DFT results

L-SbOF / PBEsol / mean atomic volume 17.2 A^3/atom [experimental value: volume 16.62 Å³/atom (diffraction)]
Ag5Ni [Cmmm] / PBEsol / mean atomic volume 15.6 A^3/atom
PbTe2 [I4/mcm] / PBEsol / mean atomic volume 32.1 A^3/atom
CoPdNi4 [Cmmm], +2.25% biaxial strain in the (001) plane / HISS (remark: doubtful: the cell isn't fully relaxed) / mean atomic volume 13.2 A^3/atom
Cd2SrO3 [Immm] / r2SCAN / mean atomic volume 14.9 A^3/atom
SnSTe [P63mc], [1-100] axis strained uniaxially by -1% / r2SCAN+D3(BJ) / mean atomic volume 27.1 A^3/atom
Cu2Cs2TeSe [Pm] / HSE06 / mean atomic volume 40.9 A^3/atom
NiAgScMg [F-43m] / PET-OMat-S (machine-learned potential) / mean atomic volume 17.1 A^3/atom
SnGaTlHgBr4 [Cm] / HSE06 / mean atomic volume 34.5 A^3/atom
Cd2Na2RbCsO4 [Cm] / r2SCAN+D3(BJ) / mean atomic volume 18.6 A^3/atom
Ta2WTi3 [Amm2] / EAM (force field) / mean atomic volume 17.5 A^3/atom
ZnLiSBr [P3m1] / PBEsol / mean atomic volume 21.4 A^3/atom